{"formula": "corundum-type In2O3", "sg": "R-3c", "xc": "PBE+D3(BJ)", "cell volume per atom [Å³ per atom]": 13.2, "experiment": "volume = 12.61 Å³/atom (diffraction)"}
{"formula": "GeCr2SiTe6", "sg": "R3", "xc": "MACE-MPA-0+D3(BJ) (machine-learned potential)", "cell volume per atom [Å³ per atom]": 26.8}
{"formula": "CCrMoN", "sg": "P3m1, No. 156", "xc": "PBE", "remark": "doubtful", "cell volume per atom [Å³ per atom]": 9.3}
{"formula": "Ti5NiBPbSi", "sg": "Pm", "xc": "PBEsol", "cell volume per atom [Å³ per atom]": 14.8}
{"formula": "Nb2Zr", "sg": "P-6m2, No. 187", "xc": "r²SCAN", "cell volume per atom [Å³ per atom]": 19.6}
{"formula": "Cs2H2O8SSe", "sg": "Pc, No. 7", "xc": "SevenNet-0 (machine-learned potential)", "cell volume per atom [Å³ per atom]": 18.5}
{"formula": "MgGeN2", "sg": "P3m1", "xc": "MACE-MPA-0 (machine-learned potential)", "cell volume per atom [Å³ per atom]": 12.5}
{"formula": "C3Si", "sg": "P-4m2, No. 115", "xc": "PBEsol", "cell volume per atom [Å³ per atom]": 7.9}
{"formula": "MoO4Ta", "sg": "Pm, No. 6", "xc": "rev-vdW-DF2", "cell volume per atom [Å³ per atom]": 12.0}
{"formula": "N3Sc2Y", "sg": "P-3m1, No. 164", "xc": "PET-OMat-S (machine-learned potential)", "cell volume per atom [Å³ per atom]": 12.6}
{"formula": "Ba2SrSi6", "sg": "P-3m1", "xc": "PBEsol", "cell volume per atom [Å³ per atom]": 23.9}
{"formula": "B2 RuZr", "sg": "Pm-3m, No. 221", "xc": "PBEsol", "cell volume per atom [Å³ per atom]": 16.8, "experiment": "volume = 17.21 Å³/atom (diffraction)"}
{"formula": "Se2Sn", "sg": "Fd-3m, No. 227", "xc": "SevenNet-l3i5 (machine-learned potential)", "cell volume per atom [Å³ per atom]": 28.5, "experiment": "Se2Sn (P-3m1): volume = 25.74 Å³/atom (diffraction)"}
{"formula": "CdMgSSe", "sg": "P3m1, No. 156", "xc": "PBE+D3(BJ)", "cell volume per atom [Å³ per atom]": 25.8}
{"formula": "AlN", "sg": "F-43m, No. 216", "xc": "WC", "cell volume per atom [Å³ per atom]": 10.6, "experiment": "AlN (P63mc): volume = 10.43 Å³/atom (diffraction)"}
{"formula": "AlBN2", "sg": "P3m1, No. 156", "xc": "MACE-MPA-0 (machine-learned potential)", "cell volume per atom [Å³ per atom]": 8.3}